DFT results

Q: What does r²SCAN give for V4CuTe8 in F-43m?
A: The theoretical band gap is 0.00 eV.

Q: What does r²SCAN+D3(BJ) give for perfluoronaphthalene (C10F8) (uniaxial strain ε = +0.8% along [010])?
A: The volume is 12.0 Å³/atom.
As measured, unstrained C10F8 (P21/c) has a volume of 11.76 Å³/atom (100 K, diffraction).

Q: What does r²SCAN give for In3GeBi in P21/m (remark: without LO-TO splitting)?
A: The highest phonon wavenumber at q = 0 (without LO–TO splitting) is 157 cm^-1.

Q: What does GGA-PBEsol give for trigonal ZrNbC in P-3m1, no. 164 (under 2.5 GPa pressure)?
A: The volume is 14.9 Å³/atom.

Task: estimate the r²SCAN result for ScNbInC in P-3m1.
Answer: bulk modulus B 122 GPa

Q: What does PBEsol+SOC give for tetragonal UGeS in P4/nmm, no. 129?
A: The magnetic moment per atom is 0.47 Bohr magnetons per atom.

Task: estimate the HSE06+D3(BJ) result for C24H10F24N10Rh2 in P-1 (at 0.5 GPa) (remark: doubtful: the cell isn't fully relaxed).
Answer: theoretical lowest direct band-gap energy E_dir 4.543 eV

Task: estimate the r²SCAN result for magnesium metasilicate post-perovskite.
Answer: θD from the mean sound velocity 924.9 K
Experimentally, MgSiO3 (Pbca) has a Debye temperature of 732 K (single crystal, from elastic constants, mean sound speed from measured single-crystal elastic constants).

Task: estimate the r²SCAN result for orthorhombic Tl2FeFCl3 in Immm, no. 71 (remark: not the ground state).
Answer: volume 24.2 Å³/atom

Q: What does GGA-PBEsol give for orthorhombic copper germanium selenide?
A: The volume is 21.3 Å³/atom.
When Cu2GeSe3 (Cc) is measured, the volume is 21.48 Å³/atom (293 K, diffraction).

Task: estimate the HSE result for Cu2CdSnTe4 in Pmm2 (remark: doubtful: it includes the strain energy of another functional's geometry).
Answer: formation energy per atom -0.30 eV atom⁻¹

Task: estimate the r²SCAN result for orthorhombic La2LuSn2 in Immm, no. 71.
Answer: θD from the mean sound velocity 234.3 K

Task: estimate the OFR2 result for orthorhombic ordered In0.25Al0.75P in Amm2, no. 38 (biaxial ε∥ = -1%, (100) plane).
Answer: volume 21.3 Å³/atom

Task: estimate the DFT-LDA result for trigonal Sn3S5Se in P3m1, no. 156 (remark: doubtful: it includes the strain energy of another functional's geometry).
Answer: formation energy per atom -0.22 eV atom⁻¹

Task: estimate the HSE result for orthorhombic V3NbW2Ag2 in Pmm2, no. 25 (under 3 GPa pressure).
Answer: volume 15.3 Å³/atom

Task: estimate the GGA-PBEsol result for Ni2AgCu2Al5 in C2/m (-1.2% biaxial strain in the (010) plane).
Answer: volume 13.6 Å³/atom